Computed values

HSE06 gives an atomically thin sheet of LiGaSSe (on the lattice of InGaSSe) a calculated E_gap of 0.9 eV.

HSE06 gives trigonal SnPt₂S₆ (P3̄m1) (-2% biaxial strain in the (0001) plane) a calculated E_g^dir of 1.845 eV.

PBEsol predicts that SbS2F (P42/mmc) has a density of 3.075 g/cc, a ⟨d_NN⟩ of 2.391 angstrom, a cell parameter a of 4.721 angstrom, a lattice parameter c of 9.928 angstrom and a ⟨d⟩ from the S site to its 2 NNs of 2.421 angstrom.

MACE-MPA-0 (machine-learned potential) predicts that ZrCrN2 (P4/mmm) has a B_0 of 218 GPa.

optB88-vdW gives tetragonal GeSiO₄ (I4̄) (-1% biaxial strain in the (001) plane) (remark: doubtful: it includes the strain energy of another functional's geometry) an elastic strain energy of -0.376 meV/atom.

PBEsol predicts that orthorhombic TlSbZr₂O₆ (Amm2) (remark: doubtful) has a hole effective mass (harmonic mean over directions) of 0.792 m_e.

MACE-MPA-0 (machine-learned potential) predicts that CrFe2Co2Ni7 (P-4m2) has a heat of formation of 0.0 eV/atom.

PBE gives orthorhombic YScIn₂N₄ (Pmmm) (+3% uniaxial strain along [001]) (remark: without LO-TO splitting) a highest optical phonon frequency at Γ of 504 cm-1.

HSE03 gives an atomically thin sheet of CdPbO₂ (+1% biaxial strain in its plane) a calculated E_g^dir of 3.788 eV.

PBE0@PBE gives a sheet of HfZrS4 (-1.5% biaxial strain in its plane) a calculated E_g^dir of 2.710 eV.

PBE gives monoclinic Mg₃ZnF₈ (C2/m) a volume per atom of 12 Å^3/atom.

PBE gives cubic spinel ZnIn₂O₄ (+2% uniaxial strain along [111]) (remark: doubtful) a hole effective mass (harmonic mean over directions) of 1.576 m_e.

LDA predicts that monoclinic In₃GaAs₄ (Pm) (on the lattice of In3GaP4) has a calculated E_g^dir of 0.151 eV. When unstrained In0.75Ga0.25As (alloy, F-43m) is measured, the band gap is 0.57 eV (12 K, band-to-band photoluminescence peak).

rev-vdW-DF2 predicts that trigonal HfZrSnSe₆ (P3m1) (remark: doubtful: it includes the strain energy of another functional's geometry) has a heat of formation of -1.0 eV/atom.

PBE+D3(BJ) gives ZrCl4 (P2/c) (+1.2% shear strain between [001] and [010]) an elastic strain energy of 0.095 meV/atom and a shear stress of 0.126 GPa.

rSCAN predicts that galena (PbS) (Fm-3m) (at 6 GPa) (remark: without LO-TO splitting) has a highest optical phonon frequency at Γ of 121 cm-1. As measured, PbS (Fm-3m) at ambient pressure has a highest zone-centre phonon of 65.04 cm⁻¹ (300 K, zone-centre TO phonon).

MACE-MPA-0 (machine-learned potential) predicts that orthorhombic Hg₂MgSTe₂ (Imm2) (+1% uniaxial strain along [100]) has an elastic strain energy of 0.461 meV/atom and a tension-positive uniaxial stress of 0.454 GPa.

MACE-MPA-0 (machine-learned potential) predicts that TaWRh3Cu (R3m) has a volume per atom of 15 Å^3/atom.

PBEsol predicts that orthorhombic ZrTiO₄ (Pmn2₁) has an average electron effective mass of 0.93 m_e.

PBE+D3(BJ) predicts that rhombohedral BiSbSe₂Te (R3m) (-1.2% biaxial strain in the (0001) plane) has a volume per atom of 29 Å^3/atom.

PBE predicts that monoclinic Hf₃ZrTi₂N₆ (Pm) (+1.5% biaxial strain in the (001) plane) has a cell parameter a of 5.554 angstrom, a unit-cell edge length b of 3.204 angstrom, a lattice parameter c of 7.641 angstrom, a density of 9.848 g/cc, a ⟨d_NN⟩ of 2.207 angstrom and a distance from titanium to the closest atom in its first coordination shell of 2.174 angstrom.

r²SCAN gives an atomically thin sheet of BaBi₂Te₄ a cell parameter a of 4.552 angstrom, a ⟨d_NN⟩ of 3.205 angstrom and a vertical height h between the lowest and highest atoms of 11.74 angstrom.

r2SCAN+rVV10+SOC predicts that orthorhombic GaScBN₃ (Amm2) (remark: doubtful: it includes the strain energy of another functional's geometry) has a heat of formation of -0.7 eV/atom.

MACE-MPA-0+D3(BJ) (machine-learned potential) gives rhombohedral Al₂AsSb (R3m) (+2.4% biaxial strain in the (10-10) plane) a lowest optical phonon frequency at Γ (imaginary shown as negative) of 61.31 cm-1.